Calculated properties

We ran r2SCAN on PdPb (Pnma) and found that its R(589 nm) is 66.23 %, its real refractive index (589 nm) is 2.397, its extinction coefficient at 589 nm is 4.106, its real refractive index (193 nm) is 0.960 and its extinction coefficient at 193 nm is 1.819.
We ran HSE06+BSE on SrTa2O6 (P4/mmm, no. 123) (under biaxial strain of +2% in the (001) plane) and found that its R(589 nm) is 16.05 % and its real refractive index (589 nm) is 2.337.
We ran r2SCAN on CeSF (P4/nmm, no. 129) and found that its R(589 nm) is 18.00 %, its real refractive index (589 nm) is 2.472, its extinction coefficient at 589 nm is 0.058, its real refractive index (193 nm) is 2.740 and its extinction coefficient at 193 nm is 1.198. As measured, it has a refractive index of 2.03 (at 589 nm, middle principal value).
When α-Ga2O3 is calculated with HSE06+BSE, the R(589 nm) is 12.53 % and the real refractive index (589 nm) is 2.096. Experimentally, Ga2O3 (R-3c) has a refractive index of 2.01 (film, 269 nm, at 633 nm, spectroscopic ellipsometry).
We ran AM05 on Au5Al2 (I4/mmm) (at 2.5 GPa) and found that its R(589 nm) is 62.43 %, its real refractive index (589 nm) is 1.804, its extinction coefficient at 589 nm is 3.368, its real refractive index (193 nm) is 1.658 and its extinction coefficient at 193 nm is 1.510.
We ran PBEsol on MnP-type RuP (4 GPa) and found that its R(589 nm) is 45.52 %, its real refractive index (589 nm) is 3.840, its extinction coefficient at 589 nm is 2.183, its real refractive index (193 nm) is 2.457 and its extinction coefficient at 193 nm is 2.673.
We ran rev-vdW-DF2 on HfZrTiSnS8 (P2/m) and found that its R(589 nm) is 42.19 %, its real refractive index (589 nm) is 3.345, its extinction coefficient at 589 nm is 2.065, its real refractive index (193 nm) is 1.969 and its extinction coefficient at 193 nm is 2.272.
When Mn4CoAl5 (P4/mmm, no. 123) is calculated with SCAN, the R(589 nm) is 48.61 %, the real refractive index (589 nm) is 2.664, the extinction coefficient at 589 nm is 2.704, the real refractive index (193 nm) is 2.069 and the extinction coefficient at 193 nm is 2.391.
We ran PBEsol on Ru4CuAl5 (P4/mmm) and found that its R(589 nm) is 45.45 %, its real refractive index (589 nm) is 2.199, its extinction coefficient at 589 nm is 2.427, its real refractive index (193 nm) is 2.259 and its extinction coefficient at 193 nm is 1.598.
When TiCo5Al4 (P4/mmm, no. 123) is calculated with r2SCAN (remark: doubtful), the R(589 nm) is 46.41 %, the real refractive index (589 nm) is 3.373, the extinction coefficient at 589 nm is 2.461, the real refractive index (193 nm) is 2.053 and the extinction coefficient at 193 nm is 2.135.
We ran rev-vdW-DF2 on VSn2TaTe7Se (Pm, no. 6) (4 GPa) and found that its R(589 nm) is 50.97 %, its real refractive index (589 nm) is 3.073, its extinction coefficient at 589 nm is 2.912, its real refractive index (193 nm) is 1.174 and its extinction coefficient at 193 nm is 2.148.
When SnBiTe3 (P2_1/m, no. 11) is calculated with GAM, the R(589 nm) is 55.27 %, the real refractive index (589 nm) is 4.978, the extinction coefficient at 589 nm is 2.962, the real refractive index (193 nm) is 0.801 and the extinction coefficient at 193 nm is 1.667.
We ran PBEsol on InSb (Cmcm) and found that its R(589 nm) is 77.92 %, its real refractive index (589 nm) is 2.795, its extinction coefficient at 589 nm is 6.020, its real refractive index (193 nm) is 0.527 and its extinction coefficient at 193 nm is 2.179. Experimentally, InSb (F-43m) has a refractive index of 3.9 (approximate).
When TaMo2O8 (P-3m1) is calculated with mTASK, the R(589 nm) is 3.510 %, the real refractive index (589 nm) is 1.450, the extinction coefficient at 589 nm is 0.093, the real refractive index (193 nm) is 2.023 and the extinction coefficient at 193 nm is 1.067.
We ran LDA on W5Mo7 (P2/m, no. 10) (under biaxial strain of +2% in the (001) plane) and found that its R(589 nm) is 60.56 %, its real refractive index (193 nm) is 0.816 and its extinction coefficient at 193 nm is 3.079.
We ran PBEsol on V5Cr3 (P4/mmm, no. 123) (+2% uniaxial deformation along [110]) (remark: doubtful: two programs disagree under PBEsol) and found that its R(589 nm) is 60.53 %, its real refractive index (589 nm) is 4.035, its extinction coefficient at 589 nm is 3.942, its real refractive index (193 nm) is 0.676 and its extinction coefficient at 193 nm is 2.293.
We ran HSE06 on Rb2TeO2F4 (I4/m, no. 87) (-2.25% [100] uniaxial strain, lateral dimensions fixed) and found that its R(589 nm) is 3.596 %, its real refractive index (589 nm) is 1.468, its extinction coefficient at 589 nm is 0.000, its real refractive index (193 nm) is 1.652 and its extinction coefficient at 193 nm is 0.085.
We ran WC on TaFeGa5 (P4/mmm, no. 123) and found that its R(589 nm) is 50.97 %, its real refractive index (589 nm) is 3.154, its extinction coefficient at 589 nm is 2.911, its real refractive index (193 nm) is 1.162 and its extinction coefficient at 193 nm is 2.971.
We ran r2SCAN on Ni3AgIn5 (I-4m2, no. 119) (lattice parameters set to Au3AgIn5 values) and found that its R(589 nm) is 65.96 %, its real refractive index (589 nm) is 2.590, its extinction coefficient at 589 nm is 4.189, its real refractive index (193 nm) is 0.645 and its extinction coefficient at 193 nm is 1.615.
We ran r2SCAN on Sc2Cu2Ga (P4/mbm, no. 127) and found that its R(589 nm) is 53.82 %, its real refractive index (589 nm) is 2.626, its extinction coefficient at 589 nm is 3.098, its real refractive index (193 nm) is 1.256 and its extinction coefficient at 193 nm is 1.970.
When Rb2Au6SnPb (R3m) is calculated with PBEsol, the R(589 nm) is 46.04 %, the real refractive index (589 nm) is 2.484, the extinction coefficient at 589 nm is 2.505, the real refractive index (193 nm) is 0.907 and the extinction coefficient at 193 nm is 1.368.
We ran PBEsol on RuAl3Co2 (P3m1) and found that its R(589 nm) is 72.18 %, its real refractive index (589 nm) is 2.749, its extinction coefficient at 589 nm is 5.046, its real refractive index (193 nm) is 0.723 and its extinction coefficient at 193 nm is 2.230.
When Cs2PdHgBr6 (I4/mmm) is calculated with HSE06 (remark: doubtful: two programs disagree under PBEsol), the R(589 nm) is 13.35 % and the extinction coefficient at 589 nm is 0.000.
When RuAl2 (I4/mmm, no. 139) (+2% uniaxial deformation along [110]) is calculated with r2SCAN, the R(589 nm) is 42.36 %, the real refractive index (589 nm) is 4.541, the extinction coefficient at 589 nm is 0.900, the real refractive index (193 nm) is 2.313 and the extinction coefficient at 193 nm is 2.556.
We ran r2SCAN on Fe6GaGe (P-6m2, no. 187) (-3% biaxial strain parallel to (0001), zero out-of-plane strain) and found that its R(589 nm) is 59.37 %, its real refractive index (589 nm) is 3.222, its extinction coefficient at 589 nm is 3.728, its real refractive index (193 nm) is 1.844 and its extinction coefficient at 193 nm is 1.686.
When AgCu3 (P4/nmm, no. 129) is calculated with r2SCAN, the R(589 nm) is 74.78 %, the real refractive index (589 nm) is 0.992, the extinction coefficient at 589 nm is 3.430 and the extinction coefficient at 193 nm is 1.534.
When SrCaRu2O6 (P4/mmm, no. 123) (lattice parameters set to SrCaSn2O6 values) is calculated with r2SCAN, the R(589 nm) is 12.24 %, the real refractive index (589 nm) is 1.910, the extinction coefficient at 589 nm is 0.487, the real refractive index (193 nm) is 1.648 and the extinction coefficient at 193 nm is 1.224.
When PbZnSbF (P4/nmm, no. 129) is calculated with r2SCAN, the R(589 nm) is 46.07 %, the real refractive index (589 nm) is 4.773, the extinction coefficient at 589 nm is 1.439, the real refractive index (193 nm) is 0.905 and the extinction coefficient at 193 nm is 1.791.
When KCoGaF6 (P312, no. 149) is calculated with r2SCAN, the R(589 nm) is 3.148 %, the real refractive index (589 nm) is 1.431, the extinction coefficient at 589 nm is 0.000, the real refractive index (193 nm) is 1.543 and the extinction coefficient at 193 nm is 0.027.
When ZnCu3O4 (Pm-3n, no. 223) is calculated with r2SCAN, the R(589 nm) is 22.30 %, the real refractive index (589 nm) is 1.992, the extinction coefficient at 589 nm is 1.141, the real refractive index (193 nm) is 1.463 and the extinction coefficient at 193 nm is 1.334.
When ferberite (FeWO4) (under biaxial strain of +1.5% in the (001) plane) is calculated with r2SCAN, the R(589 nm) is 14.55 %, the real refractive index (589 nm) is 2.219, the extinction coefficient at 589 nm is 0.160, the real refractive index (193 nm) is 1.774 and the extinction coefficient at 193 nm is 1.141. When unstrained FeWO4 (ferberite, P2/c) is measured, the refractive index is 2.4 (at 671 nm).
When ZnSn2Se3 (I4/mmm, no. 139) (lattice parameters set to CdSn2Se3 values) is calculated with PBEsol, the R(589 nm) is 53.90 %, the real refractive index (589 nm) is 4.519, the extinction coefficient at 589 nm is 2.958, the real refractive index (193 nm) is 1.370 and the extinction coefficient at 193 nm is 1.906.